Simulation summary

We ran GGA-PBE on InAlPSb (P3m1, No. 156) (under biaxial strain of +1% in the (101̄0) plane) and found that its density of states within about 0.2 eV of the Fermi level is 0.087 states/eV per atom, its energy relative to the unstrained cell is 1.741 meV/atom and its mean in-plane stress, positive in tension is 0.980 GPa.
When lead iron tantalate (P4/mmm, No. 123) (sheared by +5.4% between the [110] and [001] axes) is calculated with PBE+U (remark: not the ground state), the net magnetic moment is 0.5 μB per atom.
When WC-type molybdenum mononitride is calculated with r²SCAN (remark: without LO-TO splitting), the highest zone-center phonon frequency is 502 cm⁻¹.
When La2Si3N4O3 (P-421m) is calculated with PBE0, the calculated smallest direct gap is 5.408 eV.
We ran r²SCAN on ScNbCS (R3m) (-1.6% uniaxial strain along [0001]) and found that its volume is 14 Å³ per atom.
We ran DFT-LDA on LiYZr₂O₆ (Amm2, No. 38) and found that its calculated smallest direct gap is 3.838 eV.
When RbNaSe (Cmcm, No. 63) is calculated with GGA-PBE, the formation energy is -0.9 eV per atom.
We ran GGA-PBE on Si₃Sb₄ (I4̄3d, No. 220) and found that its shear modulus (Hill average) is 6.58 GPa, its Young's modulus (Hill average) is 18.07 GPa, its elastic constant C11 is 28.06 GPa, its elastic constant C12 is 21.52 GPa and its elastic constant C44 is 10.47 GPa.
We ran GGA-PBE on MnTiP₂ (P3̄m1, No. 164) and found that its density of states within about 0.2 eV of the Fermi level is 0.709 states/eV per atom, its mean Fermi velocity is 2.961 10⁵ m/s, its spin polarisation near the Fermi level is -17.08 % and its largest spin moment on one atom is 2.276 μB.
When HfZr₂CN₂ (P3m1, No. 156) is calculated with DFT-LDA, the density of states at the Fermi level is 0.316 states/eV per atom.
When HfZrNb₂O₈ (C2/m, No. 12) is calculated with MACE-MPA-0 (machine-learned potential), the shear modulus (Hill average) is 70.58 GPa and the Young's modulus (Hill average) is 189.7 GPa.
We ran rev-vdW-DF2 on GaAlBN3 (P3m1) and found that its mean electron effective mass is 0.44 electron masses.
We ran GGA-PBEsol on Al₄PAs₃ (P4̄3m, No. 215) (under uniaxial strain of -1% in the [001] direction) and found that its density is 3.400 g/cm³, its mean distance to the nearest neighbour is 2.413 Å, its shortest distance from Al to its first shell of neighbours is 2.391 Å, its longest distance from Al to its first shell of neighbours is 2.449 Å and its mean transverse strain is 0.341 %.
We ran MACE-MPA-0+D3(BJ) (machine-learned potential) on NaCuH₂O₂ (C2, No. 5) (remark: without LO-TO splitting) and found that its highest zone-center phonon frequency is 3461 cm⁻¹.
We ran CHGNet 0.3.0+D3(BJ) (machine-learned potential) on W₂MoS₆ (Cm, No. 8) (under biaxial strain of +1.2% in the (001) plane) and found that its volume is 18 Å³ per atom.
We ran GGA-PBEsol on copper selenophosphate (Pmn2₁, No. 31) (under biaxial strain of +1% in the (100) plane) and found that its energy relative to the unstrained cell is 1.477 meV/atom and its mean in-plane stress, positive in tension is 1.271 GPa.
When Ga₂PSb (P3m1, No. 156) (under biaxial strain of +1% in the (0001) plane) is calculated with GGA-PBE, the density of states within about 0.2 eV of the Fermi level is 0.060 states/eV per atom, the energy relative to the unstrained cell is 1.841 meV/atom and the mean in-plane stress, positive in tension is 1.250 GPa.
We ran GGA-PBEsol on PbCdTe2 (C2/m) (-1.5% biaxial strain in the (001) plane) and found that its energy relative to the unstrained cell is 3.472 meV/atom and its mean in-plane stress, positive in tension is -1.222 GPa.
When siderite (iron carbonate) (under biaxial strain of -0.8% in the (0001) plane) is calculated with GGA-PBEsol, the net magnetic moment is 0.8 μB per atom.
When C40 niobium disilicide is calculated with GGA-PBEsol, the density of states within about 0.2 eV of the Fermi level is 0.380 states/eV per atom.
We ran GGA-PBEsol on MgZnO₂ (I4̄2d, No. 122) and found that its calculated smallest direct gap is 1.934 eV. In experiments on MgZnO2 (alloy, P63mc), the band gap is 4.5 eV (film).
We ran MACE-MPA-0 (machine-learned potential) on BaSc₂ZrS₄ (C2/m, No. 12) ((001) plane strained biaxially by +1.5%, remaining dimensions unchanged) and found that its energy relative to the unstrained cell is 5.660 meV/atom and its mean in-plane stress, positive in tension is 2.614 GPa.
When a two-dimensional crystal of Al₂TeSe is calculated with PBEsol+D3(BJ) (remark: doubtful), the electron affinity is 3.7 eV.
When MgZn₂O₃ (I4̄m2, No. 119) ((100) plane strained biaxially by +1%, remaining dimensions unchanged) is calculated with GGA-PBEsol, the lowest optical phonon at the zone centre (negative if imaginary) is 115.3 cm⁻¹, the mean electronic relative permittivity is 4.270 and the long-wavelength refractive index (mean over directions) is 2.066.
We ran PET-OMat-S (machine-learned potential) on TiTaGe₂Si₂ (F222, No. 22) and found that its bulk modulus is 143 GPa.
When GaAl₂ (P3̄m1, No. 164) (uniaxial ε_[0001] = +3%, ε⊥ = 0) is calculated with GGA-PBE, the lowest optical phonon at the zone centre (negative if imaginary) is 53.72 cm⁻¹.
When cubic Laves phase YIr₂ (under biaxial strain of -1% in the (001) plane) is calculated with r²SCAN, the volume is 18 Å³ per atom. Experimentally, unstrained YIr2 (Fd-3m) has a volume of 17.75 Å³/atom (diffraction).
When TiNbO₄ (Pca2₁, No. 29) ((100) plane strained biaxially by -3.6%, remaining dimensions unchanged) is calculated with GGA-PBE, the net magnetic moment is 0.1 μB per atom.
We ran BLYP+D3(BJ) on ferroelectric sodium nitrite (under uniaxial strain of -1.6% in the [001] direction) and found that its volume is 13 Å³ per atom. Measurements on unstrained NaNO2 (Imm2) find a volume of 13.00 Å³/atom (30 K, diffraction).
When RbNiFeAs2 (I-4m2) is calculated with LAK, the density of states within about 0.2 eV of the Fermi level is 0.421 states/eV per atom.
When TaNbN₂ (P6̄m2, No. 187) (under biaxial strain of +3% in the (0001) plane) is calculated with GGA-PBE, the density of states within about 0.2 eV of the Fermi level is 0.232 states/eV per atom, the mean Fermi velocity is 4.735 10⁵ m/s, the energy relative to the unstrained cell is 41.60 meV/atom and the mean in-plane stress, positive in tension is 19.53 GPa.
We ran GGA-PBEsol on Zr2SiGe (Pmmm) (on the lattice of Ti2SiGe) (remark: without LO-TO splitting) and found that its highest zone-center phonon frequency is 427 cm⁻¹.